Computed values

Ta2MoSe4 (C2/m)
functional: PET-OMat-S (machine-learned potential)
ΔE_f: -0.6 eV/atom

C5H12Te4 (I-4)
functional: r2SCAN+rVV10
remark: doubtful
hole effective mass (harmonic mean over directions): 1.890 m_0

CdSn2Pb3S6 (C2/m)
functional: r²SCAN
bulk modulus B_0: 41 GPa

GeSi6C (R3m)
functional: r²SCAN
lattice parameter a: 3.710 Å
c-axis length: 36.47 Å
crystallographic density D_x: 2.901 g/cm^3
nearest-neighbor distance averaged over all atoms: 2.192 Å

Sn4Ag2Pd (C2/m)
functional: HSE
atomic volume: 22 Å3/atom

Cu3Ti2 (I4/mmm), +1% biaxial strain parallel to (001)
functional: r²SCAN
electronic density of states near the Fermi level (within about 0.2 eV): 0.549 states/eV per atom
DOS spin polarization near E_F: -15.76 %
largest on-site spin moment: 0.505 Bohr magnetons

RuNb3Zr (R3m)
functional: PET-OMat-S (machine-learned potential)
ΔE_f: -0.1 eV/atom

RhThAs (F-43m)
functional: MS2
median optical transition energy: 2.917 eV

AuCa2Ge2 (C2/m)
functional: MACE-MPA-0 (machine-learned potential)
G_VRH: 31.01 GPa
Young's modulus E in the Hill approximation: 78.34 GPa
Poisson's ratio (Hill): 0.263
v_L (polycrystal): 3.993 km/s
S-wave velocity of the polycrystalline material: 2.264 km/s
θ_D^el: 262.9 K

VHfCN (R3m), -0.75% uniaxial strain along [1-100]
functional: PET-MAD-S 1.6 (machine-learned potential)
atomic volume: 10 Å3/atom

CuSrO6I (P-31c)
functional: PBEsol+DMFT
largest persistent d-electron local moment in the paramagnet: 1.604 Bohr magnetons
max. d-shell μ_inst: 1.690 Bohr magnetons

alpha-nickel molybdate, +1.6% biaxial strain parallel to (100)
functional: BLYP
largest on-site spin moment: 1.540 Bohr magnetons
experiment: unstrained NiMoO4 (C2/m): ordered moment 1.62 μB (for Ni, 1.5 K, neutron powder diffraction)

C7H6Cl4N2O2 (Cc), at 2 GPa
functional: rVV10
m_e*: 2.79 m_0

C16H24Cl4CuN2 (C2)
functional: r2SCAN+D3(BJ)
ΔE_f: -0.3 eV/atom

Sc2Zr3Co2 (C2/m), at 3 GPa
functional: N12
electronic density of states near the Fermi level (within about 0.2 eV): 1.193 states/eV per atom

Sn4Mn4YLa2 (Immm)
functional: r²SCAN
remark: not the ground state
total magnetic moment per atom: 1.4 μB/atom

Pd5Ru4 (I4/mmm)
functional: r2SCAN+rVV10
computed E_gap: 0.0 eV

Ni3CoHf4Ge4 (I-42m), +1% biaxial strain parallel to (001)
functional: GGA-PBEsol
atomic volume: 15 Å3/atom

In2Si (Fm-3m)
functional: GGA-PBEsol
atomic volume: 25 Å3/atom

CdPbS2 (P3m1), under 2 GPa pressure
functional: r²SCAN
atomic volume: 29 Å3/atom

V2InO6 (C2/m)
functional: HSE
largest on-site spin moment: 0.576 Bohr magnetons

AuLuSi (P-6m2), +2.25% strain applied along the [0001] axis
functional: r2SCAN+D4
electronic density of states near the Fermi level (within about 0.2 eV): 0.313 states/eV per atom

Bi3Cd4Rb (P4/mmm)
functional: GGA-PBEsol
atomic volume: 32 Å3/atom

Ga2Au2Ni3 (R-3m)
functional: GGA-PBEsol
θ_D^el: 254.0 K

Rh2ScLaTe2 (P-4m2)
functional: GW (G₀W₀@HSE06)
computed E_gap: 0.9 eV

MoWSn2Se8 (P3m1), applied [0001]–[1-100] shear of +6.75%
functional: rev-vdW-DF2
electronic density of states near the Fermi level (within about 0.4 eV): 0.291 states/eV per atom
strain-induced change in total energy: 2.504 meV per atom
shear stress τ: 0.444 GPa

C18H10Te4 (P-1)
functional: r2SCAN+D4
atomic volume: 13 Å3/atom

C7H6Bi2 (P2_1)
functional: rVV10
remark: without LO-TO splitting
highest Γ-point phonon frequency: 3088 cm-1

BiGaMg2O6 (R3)
functional: MACE-MPA-0 (machine-learned potential)
ΔE_f: -2.0 eV/atom

fcc argon
functional: r2SCAN+D3(BJ)
atomic volume: 37 Å3/atom

Zn2MgCaSe4 (P1)
functional: GGA-PBEsol
m_e*: 0.17 m_0

Mn3GeN2 (P6_3/mmc)
functional: AM05+SOC
electronic density of states near the Fermi level (within about 0.4 eV): 0.718 states/eV per atom
largest on-site spin moment: 3.084 Bohr magnetons
maximum absolute site-resolved orbital moment m_orb: 0.007 Bohr magnetons